Simulation summary

platinum (Fm-3m), (111) in-plane biaxial strain of +2.4% / DFT-LDA / volume: 15.2 Å³ per atom [lab value: unstrained Pt (Fm-3m): volume 15.09 Å³/atom (diffraction)]
NiIrCo (P3m1), [0001]–[11-20] shear strain: +3% / GGA-PBE (remark: doubtful) / density of electronic states g(E) within roughly 0.4 eV on either side of the Fermi level: 1.372 states/eV per atom / largest on-site spin moment: 1.644 μ_B
Li4In2PbSn (R-3m) / SevenNet-l3i5 (machine-learned potential) (remark: without LO-TO splitting) / top zone-centre optical mode: 245 cm^-1
HfZr2S5Se (P3m1) / GGA-PBE / mh* (harmonic average over directions): 0.296 m0
HfMo2N3 (P-6m2) / WC / density of electronic states g(E) within roughly 0.4 eV on either side of the Fermi level: 0.411 states/eV per atom
cadmium hafnate (R32) / GGA-PBE / mh* (harmonic average over directions): 1.562 m0
BaIn (Pm-3m) / vdW-DF-cx / volume: 37.2 Å³ per atom
HfWTi2O8 (Cmmm) / rSCAN (remark: doubtful: the run may have ended in a false, metastable or unconverged electronic or spin state) / density of electronic states g(E) within roughly 0.4 eV on either side of the Fermi level: 0.468 states/eV per atom / spin polarization near the Fermi level: 27.26 % / largest on-site spin moment: 0.287 μ_B
Rh5B4 (P6_3/mmc) / r²SCAN / unit-cell parameter a: 3.321 Å / c-axis lattice parameter: 20.32 Å / volumetric mass density: 9.543 g/cm3 / mean NN distance: 2.125 Å / minimum first-shell distance around Rh: 2.071 Å / longest Rh bond length in the first coordination shell: 2.291 Å [lab value: a = 3.306, c = 20.394 Å (diffraction), density 9.6 g/cm³ (hexagonal, theoretical density)]
ilmenite-type ZnMnO3 / GGA-PBEsol / mh* (harmonic average over directions): 2.097 m0 / largest on-site spin moment: 2.635 μ_B
CdHgAsBr (R3m), -1.2% uniaxial strain along [0001] / r²SCAN / calculated bandgap energy: 0.00 eV
La2TeI2, sheet / revPBE / density of electronic states g(E) within roughly 0.2 eV on either side of the Fermi level: 0.480 states/eV per atom